First-principles data

compound; symmetry; system; measured; functional; V/N [Å³ per atom]
Ca₂₃Ge₄AsO₃₂; #1; -; -; r2SCAN; 13.9
AgCu3In4Te8; P1; -; -; r²SCAN+rVV10; 30.7
Ba₂TiS₄; #14; no spin; Ba2TiS4 (Pnma): volume = 27.27 Å³/atom (diffraction); r²SCAN+rVV10; 27.5
Be₃₅NbO₃₆; #1; -; -; r2SCAN; 7.1
Li₇W₅O₁₆; #2; -; -; r²SCAN+U; 11.0
Al₃₁Ge₁₆SbS₁₆; #3; -; -; r²SCANh; 22.0
InClF₂; #136; -; -; r²SCAN+rVV10; 17.3
YAl3O6; C2/c; -; -; r2SCAN; 10.7
Mn₅PdS₈; #216; -; -; r2SCAN; 18.2
Cd₅In₂Te₈; #119; -; -; r²SCAN+rVV10; 34.9
TlBSe₃; #9; -; volume = 24.00 Å³/atom (diffraction); r2SCAN; 25.2
Mn₂Ga₂S₅; #164; -; -; r²SCAN+rVV10; 19.7